| crystal | symmetry | case | method | theoretical electronic band gap [eV] | lab value |
|---|---|---|---|---|---|
| NaAsS2 | Pm | on the lattice of NaSbS2 | DFT (PBEsol) | 0.6 | unstrained NaAsS2 (P21/c): band gap 2.23 eV |
| magnesium cyanamide (MgCN2) | R-3m | -1% uniaxial strain along [11-20] | DD-r2SCANH | 6.4 | - |
| SrCaZnAs2 | Cmc2_1 | - | r2SCAN+D3(BJ)-ATM | 1.1 | - |
| YInSSe | R3m | - | HISS | 1.4 | - |
| InGa3Te2S2 | P3m1 | at 1.5 GPa | PBE0-1/3 | 1.9 | - |
| Cu4SnSiS6 | Cm | -3.6% biaxial strain in the (001) plane | GW (G₀W₀@PBEsol) | 0.8 | unstrained Cu2Sn0.5Si0.5S3 (alloy, Cc): band gap 1.4 eV |
| TaRuC | P-62m | on the lattice of ZrRuC | HSE06 hybrid DFT | 0.0 | - |
| Rb2MnI4 | I4/mmm | - | DFT-LDA | 2.0 | - |
| ordered Ge0.25Si0.75 | P-4m2 | at 0.5 GPa | HSE06 hybrid DFT | 1.0 | - |
| HfSSe | P3m1 | +2% biaxial strain in the (0001) plane | optB88-vdW | 0.6 | - |
| InGaS3 | Cmc21 | - | PBEsol+D3(BJ) | 1.7 | InGaS3 (P61): band gap 2.73 eV (imaging spectroscopic ellipsometry) |
| SiH3Br | Cmc21 | at 1 GPa | r2SCAN meta-GGA | 5.2 | - |
| Cu2CdTiS2Se2 | Fmm2 | - | LDA+U | 0.7 | - |
| LiGeP | R3m | - | DFT (PBEsol) | 0.7 | - |
| NaIrS2 | P-3m1 | - | GW (G₀W₀@HSE06) | 2.4 | - |
| Mg3HfZr2Ir3Al3 | Imm2 | - | HSE06 hybrid DFT | 1.5 | - |